DFT results

crystal  symmetry  theory  calculated band gap [eV]  measured
KYGeS4  P21  r2SCAN meta-GGA  2.87  band gap 3.15 eV
Ba2Ta15O32  R-3  r2SCAN meta-GGA  0.00  -